DFT results

Compound  Symmetry  Method  E_f [eV atom⁻¹]  lab value
UNaCs2Cl6  Fm-3m  DFT-r2SCAN  -2.28  formation enthalpy = -2200 kJ/mol (298.15 K, solution calorimetry)